HfAl (No. 51)
functional: DFT-PBEsol
V/N: 18.3 Å^3/atom

cubic BaSnO3 (Pm-3m)
functional: WC
V/N: 14.3 Å^3/atom
expt.: volume = 13.87 Å³/atom (diffraction)

SiGe (No. 156)
functional: PET-MAD-S 1.6 (machine-learned potential)
E<sub>f</sub>: 0.01 eV per atom

Fe<sub>3</sub>Co<sub>3</sub>PtNi<sub>5</sub> (No. 6), uniaxial strain ε = +1.2% along [001]
functional: DFT-PBEsol
V/N: 11.1 Å^3/atom

Al<sub>3</sub>As<sub>2</sub>Sb (No. 156)
functional: DFT-PBE
remark: doubtful
average high-frequency dielectric constant: 10.79
zero-frequency electronic refractive index (directional average): 3.285

Ag<sub>2</sub>CoGe<sub>2</sub>O<sub>6</sub> (No. 43)
functional: DFT-r2SCAN
largest on-site spin moment: 2.630 Bohr magnetons

TiSn<sub>2</sub>S<sub>6</sub>, isolated sheet
functional: DFT-HSE06
theoretical energy gap: 1.42 eV

MnTiO<sub>3</sub>-I, biaxially strained by -1.5% in the (0001) plane
functional: DFT-PBEsol
ε<sub>⊥</sub> (normal to the (0001) plane): 1.374 %